Ga1 Nb1 S4 in R3̄m, #166 by PET-MAD-S 1.6 (machine-learned potential) -> G_VRH 26.60 GPa, E_VRH 72.05 GPa, c11 147.1 GPa, c12 62.56 GPa, c13 56.16 GPa, c33 108.2 GPa
As1 B4 P2 Sb1 in Cm, #8 by GFN1-xTB (tight binding) -> G_VRH 116.4 GPa, E_VRH 277.2 GPa, Poisson's ratio (Hill) 0.190, empirical-model Hv 17.58 GPa, polycrystalline longitudinal elastic wave velocity v_l 8.044 km/s, v_t (polycrystal) 4.974 km/s
Ag1 Cs2 F6 Sc1 in Fm3̄m, #225 by DFT-PBEsol -> G_VRH 13.67 GPa, E_VRH 37.51 GPa, c11 65.63 GPa, c12 40.57 GPa, c44 14.48 GPa
Al1 In1 P1 Sb1 in Pmm2, #25, same cell size and shape as InGaPSb by DFT-PBEsol -> G_VRH 29.39 GPa, E_VRH 75.96 GPa, Poisson's ratio (Hill) 0.292, polycrystalline longitudinal elastic wave velocity v_l 4.690 km/s, v_t (polycrystal) 2.540 km/s
Nb1 P2 Ta1 in Imm2, #44 by DFT-PBE -> G_VRH 113.8 GPa, E_VRH 286.2 GPa, Poisson's ratio (Hill) 0.258, polycrystalline longitudinal elastic wave velocity v_l 6.311 km/s, v_t (polycrystal) 3.605 km/s, Debye temperature derived from elastic moduli 474.0 K
Ir2 Ni1 Ru1 Si8 in Cm, #8 by PET-OMat-S (machine-learned potential) -> G_VRH 38.71 GPa, E_VRH 107.8 GPa, Poisson's ratio (Hill) 0.393, polycrystalline longitudinal elastic wave velocity v_l 5.559 km/s, v_t (polycrystal) 2.335 km/s, Debye temperature derived from elastic moduli 318.9 K
K1 Sb1 Sn1 in P6₃mc, #186 by DFT-r2SCAN -> G_VRH 15.01 GPa, E_VRH 37.27 GPa, c11 49.69 GPa, c12 15.71 GPa, c13 13.99 GPa
Ga2 Sr1 Zn2 in P4/nmm, #129 by SevenNet-l3i5 (machine-learned potential) -> G_VRH 15.63 GPa, E_VRH 42.45 GPa, c11 69.37 GPa, c12 32.28 GPa, c13 41.79 GPa, c33 81.23 GPa
Si1 Sn1 in P3m1, #156 by GFN1-xTB (tight binding) -> G_VRH 21.05 GPa, E_VRH 56.52 GPa, c11 91.23 GPa, c12 47.22 GPa, c13 41.56 GPa, c33 95.20 GPa
wurtzite GaAs in P6₃mc, #186 by GFN1-xTB (tight binding) -> G_VRH 30.18 GPa, E_VRH 76.75 GPa, ΔE relative to the ZB phase 3.66 meV per atom, Poisson's ratio (Hill) 0.272, empirical-model Hv 4.557 GPa, polycrystalline longitudinal elastic wave velocity v_l 4.391 km/s [experiment: GaAs (F-43m): shear modulus 48.7 GPa, Young's modulus 118 GPa, Poisson's ratio 0.24, longitudinal speed of sound 5.24 km/s; GaAs (cubic, F-43m): Knoop hardness 750 kgf/mm² (298 K)]
Pb1 S1 Se2 Te1 Zn3 in Pm, #6 by PET-OMAD-S (machine-learned potential) -> G_VRH 17.73 GPa, E_VRH 46.38 GPa, Poisson's ratio (Hill) 0.308, polycrystalline longitudinal elastic wave velocity v_l 3.339 km/s, v_t (polycrystal) 1.759 km/s, Debye temperature derived from elastic moduli 197.4 K
C2 Si1 Zr1 in P3m1, #156 by PET-OMat-S (machine-learned potential) -> G_VRH 40.85 GPa, E_VRH 112.7 GPa, c11 271.1 GPa, c12 91.71 GPa, c13 87.43 GPa, c33 323.5 GPa
GeSnO3 in Pm-3m by DFT-PBEsol -> G_VRH 76.82 GPa, E_VRH 200.2 GPa, c11 316.5 GPa, c12 95.61 GPa, c44 60.03 GPa
PbHgSe2 in P3m1 by PET-OMat-S+D3(BJ) (machine-learned potential) -> G_VRH 6.83 GPa, E_VRH 18.90 GPa, c11 46.80 GPa, c12 30.42 GPa, c13 17.39 GPa, c33 30.41 GPa
cubic ScLaO₃, same cell size and shape as ScInO₃ by DFT-PBEsol -> G_VRH 99.72 GPa, E_VRH 252.9 GPa, c11 375.9 GPa, c12 84.38 GPa, c44 77.02 GPa
O6 Pb1 Sr1 Zr2 in Pmm2, #25 by DFT (LDA) -> G_VRH 63.31 GPa, E_VRH 166.1 GPa, Poisson's ratio (Hill) 0.312, polycrystalline longitudinal elastic wave velocity v_l 5.834 km/s, v_t (polycrystal) 3.050 km/s
Cs1 I6 Rb1 Sn2 in P4/mmm, #123 by PET-OMat-S+D3(BJ) (machine-learned potential) -> G_VRH 7.63 GPa, E_VRH 20.01 GPa, c11 42.82 GPa, c12 4.93 GPa, c13 4.96 GPa, c33 43.00 GPa
ScN in P63mc, on the lattice of InN by PET-OMat-S (machine-learned potential) -> G_VRH 51.81 GPa, E_VRH 131.9 GPa, c11 181.8 GPa, c12 79.08 GPa, c13 63.69 GPa, c33 120.0 GPa
AlSb in F-43m by PET-MAD-S 1.6 (machine-learned potential) -> G_VRH 26.41 GPa, E_VRH 67.57 GPa, c11 74.16 GPa, c12 39.43 GPa, c44 34.98 GPa, Poisson's ratio (Hill) 0.279 [experiment: shear modulus 31.1 GPa (zincblende, isotropic polycrystal average), Young's modulus 83 GPa (polycrystal, 298 K), C11 89.4 GPa (ZnS type, single crystal, adiabatic), C12 43.4 GPa, C44 41.6 GPa (300 K), Poisson's ratio 0.26 (polycrystal, 298 K)]
Al1 Lu1 O3 in R3m, #160 by DFT-PBEsol -> G_VRH 85.49 GPa, E_VRH 223.2 GPa, c11 275.5 GPa, c12 127.8 GPa, c13 154.7 GPa
In1 N2 Sc1 in Pmm2, #25 by MACE-MPA-0 (machine-learned potential) -> G_VRH 105.1 GPa, E_VRH 261.1 GPa, Poisson's ratio (Hill) 0.242, polycrystalline longitudinal elastic wave velocity v_l 6.957 km/s, v_t (polycrystal) 4.056 km/s, Debye temperature derived from elastic moduli 581.8 K
Se1 Te3 Zn4 in I4̄2m, #121 by Stillinger-Weber (force field) -> G_VRH 25.82 GPa, E_VRH 68.37 GPa, c11 91.59 GPa, c12 51.20 GPa, c13 51.16 GPa, c33 91.95 GPa
MnCo7 in P4/mmm by MEAM (force field) -> G_VRH 60.16 GPa, E_VRH 163.5 GPa, c11 216.6 GPa, c12 181.0 GPa, c13 181.3 GPa, c33 216.8 GPa
Ga4 In1 N6 Sc1 in Cm, #8 by GFN1-xTB (tight binding) -> G_VRH 36.12 GPa, E_VRH 96.59 GPa, Poisson's ratio (Hill) 0.337, polycrystalline longitudinal elastic wave velocity v_l 5.059 km/s, v_t (polycrystal) 2.509 km/s, Debye temperature derived from elastic moduli 360.2 K
Al1 Cr1 La2 O6 in R3̄, #148 by PET-OMat-S (machine-learned potential) -> G_VRH 98.01 GPa, E_VRH 247.3 GPa, c11 307.9 GPa, c12 118.4 GPa, c13 99.16 GPa, c33 309.2 GPa
C1 Cr1 Ta1 W1 in P6̄m2, #187 by MACE-MPA-0 (machine-learned potential) -> G_VRH 81.01 GPa, E_VRH 215.5 GPa, maximum zone-centre phonon frequency ω_max of the modelled cell 546.6 cm⁻¹, total energy minus that of the P3̄m1 configuration in which 0% of pairs are unlike 3.642 meV per atom, Poisson's ratio (Hill) 0.330, polycrystalline longitudinal elastic wave velocity v_l 4.899 km/s
Cd6S5Se in P3m1 by PET-MAD-S 1.6+D3(BJ) (machine-learned potential) -> G_VRH 14.02 GPa, E_VRH 39.04 GPa, c11 80.73 GPa, c12 54.39 GPa, c13 45.55 GPa, c33 90.36 GPa
In1 N3 Sc1 Y1 in P3m1, #156 by DFT-PBEsol -> G_VRH 105.5 GPa, E_VRH 265.8 GPa, c11 353.4 GPa, c12 112.2 GPa, c13 97.48 GPa
NbSiC2 in P-4m2 by PET-OMat-S (machine-learned potential) -> G_VRH 43.62 GPa, E_VRH 121.3 GPa, c11 295.9 GPa, c12 91.91 GPa, c13 147.8 GPa, c33 301.2 GPa
FePtAuNi in Pmmm by SevenNet-0 (machine-learned potential) (remark: not the ground state) -> G_VRH 47.97 GPa, E_VRH 132.3 GPa, Poisson's ratio (Hill) 0.379, polycrystalline longitudinal elastic wave velocity v_l 4.076 km/s, v_t (polycrystal) 1.797 km/s, Debye temperature derived from elastic moduli 249.6 K
In4ScSbAs5N in P3m1 by PET-OMat-S (machine-learned potential) -> G_VRH 9.41 GPa, E_VRH 26.42 GPa, c11 59.06 GPa, c12 49.00 GPa, c13 33.90 GPa, c33 62.77 GPa
Ga8 P7 Sb1 in Cm, #8 by GFN1-xTB (tight binding) -> G_VRH 35.22 GPa, E_VRH 89.74 GPa